First-principles data

Within r2SCAN, the (10-10) surface of TiCrP (P-62m) (5.5 Å film) (remark: doubtful) is found to have an electronic DOS in a window of about ±0.2 eV centered on the Fermi energy of 0.890 states/eV per atom. An Al atom occupying a Cr lattice site (AlCr) in a sheet of GeCrTe₃ (25% Al) was studied in PBEsol, where its net spin magnetic moment per cell equals 9 μ_B and its max. atomic spin moment ms equals 2.807 μ_B. A (100)-oriented surface of ordered W₀.₅Mo₀.₅Si₂ (C2/m, No. 12) (11.8 Å film) was studied in PBE, where its E_vac − EF equals 4.49 eV. Within PBEsol, K₃Pb (Pm3̄m, No. 221) is found to have a calculated density of 3.025 g/cm3, a mean NN distance of 3.979 Å, a unit-cell edge length a of 5.627 Å, a mean nearest-neighbour (NN) distance of potassium for a coordination number of 12 of 3.979 Å and a mean nearest-neighbour (NN) distance of lead for a coordination number of 12 of 3.979 Å. Within PBEsol+U, a Ni atom occupying a Fe lattice site (NiFe) in ZnFe₂O₄ (I4₁/amd, No. 141) (1 in 8) (remark: doubtful: the moment doesn't fit the electron count, so bands are partly filled on this k-mesh) is found to have a net spin magnetic moment per cell of 3.729 μ_B and a max. atomic spin moment ms of 4.199 μ_B. Within WC, the (10-10) surface of Na3LiI4 (R-3m) (3.9 Å film) is found to have a calculated direct band gap of 3.324 eV. Within PBE+D3(BJ), Ba₂SrPbO (P4/mmm, No. 123) is found to have a formation energy of -1.46 eV atom⁻¹. Within LDA, Sn substituting for Ga in Ga2Te5 (I4/m) (1 in 8) is found to have a substitutional energy of 0.94 eV. A (110)-oriented surface of HfSnO₄ (I4₁md, No. 109) (4.8 Å film) was studied in PBEsol, where its surface energy equals 1.34 J m⁻². Mg2Zn2S3Se (Pmm2) was studied in LDA (remark: doubtful: it includes the strain energy of another functional's geometry), where its formation energy equals -1.11 eV atom⁻¹. ordered Sn₀.₂₅Ge₀.₂₅Si₀.₅O₂ (P1, No. 1) was studied in BLYP, where its electron effective mass m* equals 0.67 m₀. Within PET-OMat-S (machine-learned potential), RuTi (R-3m) is found to have a V/N of 14.6 Å3/atom. In the lab, RuTi (Pm-3m) shows a volume of 14.42 Å³/atom (diffraction). AgAu₃ (Pm3̄m, No. 221) was studied in LDA (remark: doubtful), where its bulk modulus K equals 180 GPa. Within LDA, ScCdInO₄ (R3m, No. 160) is found to have an electron effective mass m* of 0.22 m₀. Within PBEsol, a (112̄0)-oriented surface of WZ AlAs (6.0 Å film) is found to have a CBM depth below vacuum of 4.54 eV. Experiment gives AlAs (zincblende, F-43m) an electron affinity of 3.5 eV (298 K). NiPt₃As₈ (R3̄, No. 148) was studied in PET-OMat-S (machine-learned potential), where its V/N equals 18.0 Å3/atom. The neutral P vacancy (VP) (site 2 of 5) in a sheet of Ge₅SiAsP₅ (36-atom cell) was studied in r2SCAN (remark: doubtful), where its E_vac − EF equals 5.09 eV. Within PBE, a Hf atom occupying a Ti lattice site (HfTi) in C54-TiSi₂ (1 in 12) is found to have an electronic DOS in a window of about ±0.4 eV centered on the Fermi energy of 0.354 states/eV per atom. Within PBE, Pb4SnS4Se (I4mm) is found to have a unit-cell edge length a of 4.258 Å, a lattice constant c of 30.34 Å, a calculated density of 6.971 g/cm3, a mean NN distance of 2.880 Å and a shortest nearest-neighbor distance of 2.747 Å. Within r2SCAN, a (010)-oriented surface of ordered Sc₀.₇₅Al₀.₂₅N (C2/m, No. 12) (7.8 Å film) is found to have a CBM depth below vacuum of 2.62 eV. A slab cut parallel to the (010) plane of WMo₂ (about 9 Å thick ({110} on the underlying cubic axes), with Ta for the outermost Mo) was studied in LDA, where its electronic DOS in a window of about ±0.2 eV centered on the Fermi energy equals 0.670 states/eV per atom. The (001) surface of Ta2NbGe6 (C222) (6.8 Å film) was studied in vdW-DF-cx (remark: doubtful: it includes the strain energy of another functional's geometry), where its surface energy equals 2.16 J m⁻². HfGeSn₄N₈ (Pm, No. 6) was studied in HSEsol, where its calculated band gap Eg equals 1.68 eV. Within HSE06, a (11-20) film of Y2C (about 7 Å thick) (remark: doubtful: this k-mesh is coarse for a metal) is found to have an E_vac − EF of 2.74 eV. Within MS2, Li₄SiO₄ (Cmcm, No. 63) (remark: doubtful: it includes the strain energy of another functional's geometry) is found to have a formation energy of -2.34 eV atom⁻¹. When Li4SiO4 (P21/m) is measured, the formation enthalpy is -552.5 kcal/mol, or -2.662 eV/atom (298 K). Within PBE, Ga₂ScN₃ (Cm, No. 8) is found to have a mean electronic dielectric constant ε∞ of 6.416 and a polarization-averaged long-wavelength refractive index of 2.533. A sheet of SnGeSe4 (C2/m) (1 layer) was studied in PBEsol+D3(BJ), where its ionization potential equals 5.59 eV. A (100)-oriented surface of MnFe₅ (P2/m, No. 10) (9.6 Å film) was studied in LDA (remark: doubtful), where its magnetic moment equals 1.70 μ_B/atom. A slab cut parallel to the (101̄0) plane of AuSn (about 8 Å thick, with Ag for the outermost Sn) was studied in PBEsol, where its mean NN distance equals 2.707 Å, its thickness d from the bottommost to the topmost atom equals 5.075 Å and its nearest-neighbor distance between a substituted site and the rest of the film equals 2.705 Å. Within r²SCAN+rVV10, TaVO₅ (P2₁/m, No. 11) (remark: doubtful: it includes the strain energy of another functional's geometry) is found to have a formation energy of -2.78 eV atom⁻¹. A (010)-oriented surface of ordered Ga₀.₅Al₀.₅As (Cm, No. 8) (6.0 Å film) was studied in LDA (remark: doubtful: it includes the strain energy of another functional's geometry), where its surface energy equals 0.83 J m⁻². Within PBE, a (100)-oriented surface of ordered InP₀.₄As₀.₄Sb₀.₂ (I4̄m2, No. 119) (8.6 Å film) is found to have a calculated direct band gap of 0.724 eV.